formula; symmetry; functional; calculated minimum direct energy gap [eV]; measured
orthorhombic AlGaO3; Pna21, orthorhombic; hybrid DFT (HSE06); 5.27; AlGaO3 (alloy, R-3c): band gap 6.45 eV (film, XPS energy-loss onset)